Formula, Symmetry, Method, Result, experiment
monoclinic Al6 Be1 O10, P21/c, HSE06, atomic volume 8.6 A^3/atom, -
rutile SnO2, -, PBE, top Γ-point phonon frequency ν_max with the long-range dipole-dipole (LO-TO) correction 706 1/cm, -
cubic In1 Te1, Fm-3m, HSEsol, atomic volume 29.1 A^3/atom, volume = 29.22 Å³/atom (diffraction)
cubic Ag3 Ba4 Ge20, Pm-3n, B3LYP, cell parameter a 11.112 Å, "a = 10.847 Å (clathrate type I, 298 K)"